Computed values

orthorhombic Mo2C, (001) surface, slab thickness = 5.2 Å by DFT-PBE => density of states within about 0.2 eV of the Fermi level 0.686 states/eV per atom
rhombohedral Al4C3 (space group R-3m), (11-20) surface, slab thickness = 5.0 Å by DFT-PBEsol => electron affinity 4.5 eV
cubic SrSi2 (space group P4132), Ge_Si center, 1/16 substitution by PBE+D3 (remark: doubtful: it includes the strain energy of another functional's geometry) => substitution energy -0.1 eV
rhombohedral ZrWCO (space group R3m), Ti_Zr center, 1/7 substitution by DFT-PBE (remark: doubtful: it includes the strain energy of another functional's geometry) => substitution energy -0.2 eV
BiSbSeTe2 (space group Pm), sheet, 1 layer by DFT (LDA) (remark: doubtful) => ionization energy 5.9 eV
orthorhombic CdSb (space group Pbca), (010) surface, slab thickness = 8.4 Å by DFT-PBEsol (remark: doubtful: it includes the strain energy of another functional's geometry) => surface energy 0.4 J/m2
monoclinic W3MoS6Se2 (space group Cm), 2D sheet, layer number N = 1 by DFT-HSE06 => computed smallest direct gap 2.249 eV
hexagonal NbCo3 (space group P63/mmc), (0001) surface, slab thickness = 6.2 Å by rSCAN (remark: doubtful: it includes the strain energy of another functional's geometry) => surface energy 2.9 J/m2
hexagonal HfWN2 (space group P-6m2), (11-20) surface, slab thickness = 7.3 Å by DFT-PBEsol => work function 4.3 eV
cubic W3Ni (space group Pm-3m), (111) surface, slab thickness = 6.7 Å by DFT-PBEsol => surface energy 3.1 J/m2
monoclinic Hf3ZrO8 (space group P2/m), neutral Vac_Hf center (site 2 of 2), 24-atom supercell by DFT-PBEsol => net spin moment of the cell 3.94 μB, largest spin moment on one atom 0.591 μB
orthorhombic CdHgSe2 (space group Pmn21), (100) surface, slab thickness = 11.0 Å by DFT-PBE => surface energy 0.2 J/m2
rhombohedral CdZnSe2 (space group R3m), (11-20) surface, slab thickness = 8.1 Å by DFT (LDA) => computed band gap 1.5 eV; vs lab value: bulk CdZnSe2 (alloy, F-43m): band gap = 2.1 eV (experimental value quoted from Adachi's 2009 compilation)
monoclinic GaTe by PBE+D3(BJ) => mean spacing of the layers 7.301 Å
MnCoNi2 (space group F-43m), (110) surface, 7.9 Å film by DFT-PBEsol => surface energy 2.2 J/m2
rhombohedral GaAlP2 (space group R3m), (11-20) surface, slab thickness = 7.8 Å by DFT-PBE => ionization energy 5.6 eV
CrMoN2 (space group P-3m1) by revTPSS (remark: doubtful) => density of states within about 0.4 eV of the Fermi level 0.667 states/eV per atom
Pb5Sn3Se8 (space group P2/m), neutral Se-on-Pb antisite (site 3 of 3), 32-atom cell by HSEsol => largest spin moment on one atom 0.584 μB
orthorhombic Zr2InN3 (space group Immm) by DFT-PBE => computed band gap 0.0 eV
trigonal Cd2SeTe (space group P3m1), (11-20) surface, slab thickness = 8.9 Å by HSE06@PBE => ionization energy 6.0 eV
triclinic SiSn (space group P1), neutral Si_i center, 24-atom host supercell, Si-rich regime by DFT-PBE (remark: doubtful: it includes the strain energy of another functional's geometry) => formation energy 2.6 eV
InSbSe3, neutral Vac_In center in a sheet, 35-atom supercell by LAK => computed widest gap near the Fermi level 1.277 eV, computed gap between filled and empty levels 0.000 eV
B2 FeRh (space group Pm-3m), (110) surface, slab thickness = 8.4 Å by DFT-PBEsol => work function 4.9 eV
alpha-Sr2CrO4 (space group I4/mmm), (001) surface, slab thickness = 19.1 Å by DFT-PBEsol (remark: doubtful: it includes the strain energy of another functional's geometry) => surface energy 0.7 J/m2